{"compound": "theta-aluminium oxide", "space_group": "C2/m, monoclinic", "system": "+1% biaxial strain parallel to (001)", "method": "PBEsol", "calculated energy gap [eV]": 4.42, "experimental value": "unstrained Al2O3 (θ, C2/m): band gap = 7.4 eV"}
{"compound": "SnCdAg2S2Se2", "space_group": "C2, monoclinic", "method": "PET-OMat-S (machine-learned potential)", "enthalpy of formation [eV per atom]": -0.35}
{"compound": "Si2Ge3C", "space_group": "Imm2, orthorhombic", "method": "r2SCAN", "N(E) within ~0.4 eV of EF [states/eV per atom]": 0.036, "maximum zone-centre vibrational frequency of the computational cell [1/cm]": 651.1, "E_mix (ref. Si5C and Ge5C, both Imm2) [meV atom⁻¹]": 70.18}
{"compound": "MgBa2S2Br2", "space_group": "I4/mmm, tetragonal", "method": "rev-vdW-DF2", "enthalpy of formation [eV per atom]": -2.18}
{"compound": "Ba2CdBi2", "space_group": "Cmc21", "method": "PBEsol", "enthalpy of formation [eV per atom]": -0.79}
{"compound": "AlTa2C MAX phase", "system": "+2.4% biaxial strain parallel to (10-10)", "method": "r2SCAN+SOC", "volume [Å^3/atom]": 14.7}
{"compound": "Mo2GeSi3", "space_group": "Pmm2, orthorhombic", "system": "cell parameters taken from Ti2GeSi3", "method": "r2SCAN+SOC", "N(E) within ~0.2 eV of EF [states/eV per atom]": 0.313}
{"compound": "cubic strontium dichloride", "system": "under uniaxial strain of -0.8% in the [110] direction", "method": "r2SCAN+D3(BJ)", "remark": "without LO-TO splitting", "highest-frequency Γ mode without LO–TO splitting [1/cm]": 190}
{"compound": "HgMg3Te4", "space_group": "Cmmm, orthorhombic", "method": "PBEsol", "N(E) within ~0.2 eV of EF [states/eV per atom]": 0.321}
{"compound": "GaAuMn", "space_group": "P6_3/mmc, hexagonal", "method": "WC", "N(E) within ~0.2 eV of EF [states/eV per atom]": 0.572, "spin polarization near EF [%]": -42.75, "maximum atom-resolved spin moment [μ_B]": 3.437}
{"compound": "Pt3SeS5", "space_group": "P3m1, trigonal", "method": "rVV10", "enthalpy of formation [eV per atom]": -0.44}
{"compound": "BaNaAs", "space_group": "F-43m, cubic", "method": "MGGAC", "remark": "doubtful", "directionally averaged hole effective mass (harmonic mean) [mₑ]": 1.312}
{"compound": "RuMoVTa", "space_group": "P4mm, tetragonal", "method": "HSE06", "remark": "without LO-TO splitting", "highest-frequency Γ mode without LO–TO splitting [1/cm]": 336}
{"compound": "BaZnAg2Ga", "space_group": "I4mm", "method": "PET-OMAD-S (machine-learned potential)", "C44 [GPa]": 19.00, "maximum zone-centre vibrational frequency of the computational cell [1/cm]": 169.7, "E_mix (ref. BaZn3Ga and BaAg3Ga, both I4mm) [meV atom⁻¹]": -18.91, "Hill-averaged Poisson ratio": 0.364, "isotropic aggregate VP [km s⁻¹]": 3.258, "transverse sound velocity vt of the polycrystalline aggregate [km s⁻¹]": 1.506}
{"compound": "LaK2RbBr6", "space_group": "R3, rhombohedral", "system": "under biaxial strain of +1% in the (0001) plane, other dimensions fixed", "method": "WC", "calculated energy gap [eV]": 4.13}
{"compound": "RbGeH3 (rubidium germyl)", "space_group": "R3m, rhombohedral", "method": "PBEsol", "D_calc [g cm⁻³]": 3.161, "mean nearest-neighbour distance [angstrom]": 1.915, "lattice constant a [angstrom]": 6.315, "cell length c [angstrom]": 7.353, "average distance from the Rb site to its 12 nearest neighbors [angstrom]": 3.171}
{"compound": "Ba6MgZnSe8", "space_group": "R32", "method": "SG4", "bulk modulus B0 [GPa]": 38}
{"compound": "InCaSCl", "space_group": "R3m, rhombohedral", "method": "optPBE-vdW", "directionally averaged hole effective mass (harmonic mean) [mₑ]": 0.804}
{"compound": "PdCaF5", "space_group": "C2/c, monoclinic", "method": "r2SCAN", "enthalpy of formation [eV per atom]": -2.63}
{"compound": "IrCa2H5", "space_group": "I4mm, tetragonal", "method": "N12-SX", "calculated direct gap Eg,dir [eV]": 1.643, "directionally averaged hole effective mass (harmonic mean) [mₑ]": 1.060}
{"compound": "AlScIn2As4", "space_group": "R3m, rhombohedral", "method": "PET-OMAD-S (machine-learned potential)", "volume [Å^3/atom]": 26.7}
{"compound": "GaCuCa2", "space_group": "Fm-3m, cubic", "method": "HSE06", "N(E) within ~0.2 eV of EF [states/eV per atom]": 0.541, "mean Fermi velocity ⟨vF⟩ [10⁵ m/s]": 7.323, "Voigt–Reuss–Hill shear modulus [GPa]": 22.27, "modulus of elasticity (Hill average) [GPa]": 55.90, "C11 [GPa]": 53.28, "C12 [GPa]": 30.35}
{"compound": "PdV5", "space_group": "Cmmm, orthorhombic", "method": "HSE03", "lowest ω_opt(Γ) (< 0 if imaginary) [1/cm]": 148.6}
{"compound": "Au5Hf", "space_group": "P-62m, hexagonal", "method": "r2SCAN", "room-temperature resistivity [micro-ohm cm]": 24.7}
{"compound": "Pt2Sn3S8Se2", "space_group": "P3m1, trigonal", "system": "under uniaxial strain of -1% in the [11-20] direction", "method": "PET-OMat-S+D3(BJ) (machine-learned potential)", "volume [Å^3/atom]": 20.7}
{"compound": "SrHfN2", "space_group": "P4/nmm", "method": "evGW0@r2SCAN", "calculated energy gap [eV]": 2.75}
{"compound": "BaTi2O5", "space_group": "Pmmn", "method": "GW (G0W0@HSE06)", "calculated direct gap Eg,dir [eV]": 5.974}
{"compound": "SnPt2S6", "space_group": "C2/m", "method": "r2SCAN", "remark": "doubtful: it includes the strain energy of another functional's geometry", "enthalpy of formation [eV per atom]": -0.51}
{"compound": "Zn3Ge", "space_group": "Pm-3m", "system": "on the lattice of Cu3Ge", "method": "WC", "N(E) within ~0.2 eV of EF [states/eV per atom]": 0.259, "mean Fermi velocity ⟨vF⟩ [10⁵ m/s]": 14.36}
{"compound": "fluorite-type lanthanum dihydride", "system": "+1% biaxial strain parallel to (110)", "method": "r2SCAN+D4", "N(E) within ~0.2 eV of EF [states/eV per atom]": 0.305, "mean Fermi velocity ⟨vF⟩ [10⁵ m/s]": 5.329, "direction-averaged ωp [eV]": 3.975, "(ρλ)_avg over directions [10⁻¹⁶ Ω m²]": 17.32, "strain energy [meV atom⁻¹]": 1.319, "mean in-plane stress (negative in compression) [GPa]": 1.387, "experimental value": "LaH2 (Fm-3m): plasma energy = 3.88 eV (film, ellipsometry)"}
{"compound": "LaCN2Br", "space_group": "P2_1/m, monoclinic", "method": "PBEsol", "remark": "without LO-TO splitting", "highest-frequency Γ mode without LO–TO splitting [1/cm]": 2026}
{"compound": "Cu2ZrTi", "space_group": "P4mm, tetragonal", "system": "cell parameters taken from HfZrCu2", "method": "LDA", "N(E) within ~0.2 eV of EF [states/eV per atom]": 0.664, "mean Fermi velocity ⟨vF⟩ [10⁵ m/s]": 3.962}